* LuSi2TaO8 in I-4m2: SevenNet-l3i5 (machine-learned potential) volume 11.0 Å³/atom
* TaZrC in P3m1: PBE volume 15.4 Å³/atom
* wurtzite CdSe: PBE+D3 volume 28.3 Å³/atom [measured: volume 28.05 Å³/atom (diffraction)]
* MgZn2O3 in Cc: MACE-MPA-0 (machine-learned potential) volume 12.3 Å³/atom
* NbP in P63/mmc: PBEsol volume 18.9 Å³/atom
* CuAuBrI in Pmm2: PBEsol volume 27.0 Å³/atom
* paramelaconite (Cu4O3): MACE-MPA-0 (machine-learned potential) volume 12.3 Å³/atom [measured: volume 12.09 Å³/atom (diffraction)]
* NbSiC2 in Pm: PET-OMAD-S (machine-learned potential) volume 12.2 Å³/atom
* beta-HGaO2 in Pmn21, at 10 GPa: MACE-MPA-0 (machine-learned potential) volume 7.7 Å³/atom [measured: HGaO2 (Pnma) at ambient pressure: volume 8.21 Å³/atom (303 K, diffraction)]
* KLiTaNbO6 in R3: MACE-MPA-0 (machine-learned potential) volume 13.2 Å³/atom
* SrEu2C18 in P4/mmm: PBE+U volume 12.9 Å³/atom
* Cr4OS3I4 in Pmm2: LDA volume 22.9 Å³/atom
* VNbCN in P3m1, -3% biaxial strain in the (0001) plane: SCAN volume 9.3 Å³/atom
* In2AlP2As in P3m1, -1.5% biaxial strain in the (0001) plane: PBE volume 24.9 Å³/atom
* W3TaSi5 in Cm: r²SCAN volume 14.5 Å³/atom
* MgGe2TeO6 in Fm-3m: MACE-MPA-0 (machine-learned potential) volume 12.2 Å³/atom
* FeSbS in P21/c: PBEsol volume 16.0 Å³/atom [measured: volume 16.63 Å³/atom (diffraction)]
* CoFe in Cmm2, +3% biaxial strain in the (010) plane: MACE-MPA-0 (machine-learned potential) volume 12.0 Å³/atom [measured: unstrained CoFe (Pm-3m): volume 11.66 Å³/atom (diffraction)]
* wurtzite AlSb: PBEsol volume 29.3 Å³/atom [measured: AlSb (F-43m): volume 28.86 Å³/atom (diffraction)]
* EuFe2PAs in I4mm, -1.6% uniaxial strain along [100]: PBE volume 16.1 Å³/atom
* ZnCd3S4 in P-43m, P-43m order: PET-MAD-S 1.6 (machine-learned potential) volume 23.8 Å³/atom
* YScO3 in P3m1: WC volume 12.0 Å³/atom
* Heusler MnFe2Al in Fm-3m: SevenNet-l3i5 (machine-learned potential) (remark: not the ground state) volume 11.5 Å³/atom
* Bi2O3 in P-421c: PBEsol volume 16.8 Å³/atom [measured: volume 16.91 Å³/atom (diffraction)]
* Hf2CoNi2Si4 in Imm2: PET-MAD-S 1.6 (machine-learned potential) volume 15.3 Å³/atom
* SnSi3C4 in P-43m, -1% uniaxial strain along [111]: PBE volume 11.7 Å³/atom
* alpha-Si3N4, -3% biaxial strain in the (0001) plane: PBE volume 10.2 Å³/atom [measured: unstrained Si3N4 (P31c): volume 10.49 Å³/atom (diffraction)]
* Sc2HfO5 in Cmc21: PBEsol volume 13.2 Å³/atom
* InF3 in R-3c: PBE volume 16.4 Å³/atom [measured: volume 15.19 Å³/atom (diffraction)]
* Hf2W3N5 in I4/mmm: rSCAN volume 10.7 Å³/atom
* SrGa2 in P6/mmm: SevenNet-0 (machine-learned potential) volume 26.3 Å³/atom
* PbVO3 in P4mm, +2.25% biaxial strain in the (001) plane: r²SCAN volume 13.5 Å³/atom [measured: unstrained PbVO3 (P4mm): volume 13.45 Å³/atom (90 K, diffraction)]